We ran DFT (PBE) on Ru4Ge3Sn (space group R3) ((0001) in-plane biaxial strain of +1.6%) and found that its mean atomic volume is 16 Å³ per atom.

We ran PBEsol+D3 on KLaSn2O6 (space group I-42m) ((001) in-plane biaxial strain of -2.25%) and found that its me* is 0.29 m_0.

We ran DFT (PBE) on CaFCl (space group P63/mmc) (+2% biaxial strain in the (11-20) plane) and found that its calculated band gap Eg is 5.5 eV.

When HfTi2O6 (space group C2) is calculated with PET-OMat-S (machine-learned potential), the mean atomic volume is 21 Å³ per atom.

We ran hybrid DFT (HSE06) on a sheet of Sb4S3Se3 (in-plane εxx = εyy = +2%) (remark: doubtful) and found that its electron affinity χ is 4.6 eV.

When Fe7Co (space group Im-3m) is calculated with DFT (PBE), the E_f is 0.0 eV atom⁻¹.

When Sr2BiNbO6 (space group P4/mmm) is calculated with DFT (r2SCAN), the electronic density of states near the Fermi level (within about 0.2 eV) is 0.125 states/eV per atom.

We ran PBE0 on NaBaTiBiO6 (space group F-43m) (at a pressure of 12 GPa) and found that its calculated lowest direct bandgap is 3.380 eV.

When NaLiNb2O6 (space group R3) (+3% [0001] uniaxial strain, lateral dimensions fixed) is calculated with DFT-LDA (remark: doubtful: the result may have an error that comes from the set-up or the analysis), the me* is 1.48 m_0.

We ran PBE+D3(BJ) on In4TeSe2S (space group P3m1) (remark: doubtful: the gap is so narrow that the bands may be inverted) and found that its me* is 0.06 m_0.

We ran MEAM (force field) on NiCu4 (space group C2/m) ((100) in-plane biaxial strain of +0.5%) and found that its mean atomic volume is 12 Å³ per atom.

We ran HSE06@PBE on marcasite-type osmium diantimonide (+2% [100] uniaxial strain, lateral dimensions fixed) and found that its calculated lowest direct bandgap is 1.170 eV.

When beta-silicon nitride (P63/m starting geometry) is calculated with MS2, the E_f is -1.2 eV atom⁻¹. As measured, it has a formation enthalpy of -828 kJ/mol, or -1.226 eV/atom (powder, 298.15 K, fluorine combustion calorimetry).

When HgS (space group P3221) is calculated with DFT (PBE), the density is 6.839 g/cm3, the average nearest-neighbour interatomic distance is 2.374 Å, the a is 4.477 Å, the lattice constant c is 9.764 Å and the mean distance d_avg of the 2 nearest atoms from the S site is 2.374 Å. Experimentally, it has a density of 8.1 g/cm³ (alpha, 298 K) and a = 4.146, c = 9.497 Å (cinnabar).

We ran DFT (PBE) on NaLiTa2O6 (space group R3) and found that its a is 5.398 Å, its lattice constant c is 13.89 Å, its density is 6.931 g/cm3, its average nearest-neighbour interatomic distance is 2.001 Å, its minimum distance from Li to its nearest neighbors is 2.234 Å and its distance from lithium to the furthest atom in its first coordination sphere is 2.260 Å.

We ran DFT-LDA on CeSb (space group Fm-3m) (-1% biaxial strain in the (001) plane) and found that its Fermi velocity averaged over the Fermi surface is 0.531 10⁵ m/s and its maximum local spin moment is 1.096 μ_B. As measured, unstrained CeSb (NaCl structure, Fm-3m) has an ordered moment of 2.06 μB (for Ce).

When Ti2NbCo4Al5 (space group Pm) (-0.75% biaxial strain in the (100) plane) is calculated with DFT (PBEsol), the mean atomic volume is 13 Å³ per atom.

We ran DFT-LDA on Hf2S2SeTe (space group Cm) (sheared by +1.5% between the [010] and [100] axes) and found that its electronic density of states near the Fermi level (within about 0.4 eV) is 0.184 states/eV per atom, its strain-induced change in total energy is 0.302 meV/atom and its shear stress τ is 0.288 GPa.

When CuAu-I-type Ga2AsSb is calculated with DFT (PBEsol), the mean atomic volume is 26 Å³ per atom.

When hawleyite (cadmium sulfide) is calculated with PBEsol+D3, the calculated band gap Eg is 0.9 eV. When CdS (F-43m) is measured, the band gap is 2.42 eV (sphalerite, 298 K).

We ran DFT (r2SCAN) on Ge3SiO8 (space group C2/m) and found that its minimum distance from Ge to its nearest neighbors is 1.853 Å and its distance from germanium to the furthest atom in its first coordination sphere is 1.915 Å.

We ran DFT (PBEsol) on BaLaAlO4 (space group I4mm) (remark: without LO-TO splitting) and found that its highest Γ-point phonon frequency is 597 cm^-1.

We ran SCAN on potassium bromide (space group Fm-3m) (with the lattice vectors of KCl) and found that its direction-averaged hole mass mh (harmonic mean) is 1.121 m_0.

When Zr2HfTiO8 (space group P1) (-0.5% biaxial strain in the (100) plane) is calculated with DFT-LDA, the me* is 2.32 m_0.